Simulation summary

formula; symmetry; system; theory; remark; result; experiment
LiYPCl; R3m, No. 160; (0001)-plane biaxial strain: +2.25%; AM05; -; calculated Eg 2.0 eV; -
InGaSe₂; P4/ncc, No. 130; -; r²SCAN+rVV10; doubtful: it includes the strain energy of another functional's geometry; ΔE relative to Cm 20.70 meV/atom; -
Hf₃NbO₈; P4̄m2, No. 115; under an applied pressure of 6 GPa; GGA-PBEsol; doubtful; N(E) within ~0.4 eV of EF 0.260 states/eV per atom; -
MoB₂; P6₃/mmc, No. 194; +2.25% uniaxial strain parallel to [11̄00]; PET-MAD-S 1.6 (machine-learned potential); -; V/N 9 Å^3/atom; unstrained MoB2 (P6/mmm): volume 8.27 Å³/atom (diffraction)
W3Re; Immm; +3% uniaxial strain along [001]; LDA; -; "N(E) within ~0.2 eV of EF 0.656 states/eV per atom; mean Fermi velocity ⟨vF⟩ 6.125 10⁵ m/s"; -
Al4NP2Sb; P-4m2; -; r²SCAN; -; calculated Eg 0.5 eV; -
Sc6InN7; C2/m; -; HSE06; -; calculated minimum direct band gap 2.006 eV; -
Ti₃W₂Al₁₁; P4mm, No. 99; -2.4% uniaxial strain parallel to [110]; GGA-PBEsol; -; "N(E) within ~0.4 eV of EF 0.394 states/eV per atom; strain energy 8.138 meV/atom; longitudinal stress in uniaxial tension (+) or compression (−) -7.350 GPa"; -
YScInN₃; P3m1, No. 156; -; GGA-PBE; -; frequency of the lowest Γ-point optical mode (negative values denote imaginary frequencies) 98.05 cm⁻¹; -
AlN; -; +0.5% uniaxial strain parallel to [11̄00]; LDA; -; calculated minimum direct band gap 4.164 eV; unstrained AlN (2H, P63mc): band gap 6.2 eV (300 K)
Sr2ZrTiO6; I4/m; -; GGA-PBEsol; -; calculated Eg 2.6 eV; -
InAl₂P₂As; I4̄m2, No. 119; -; GGA-PBEsol; -; calculated minimum direct band gap 1.677 eV; -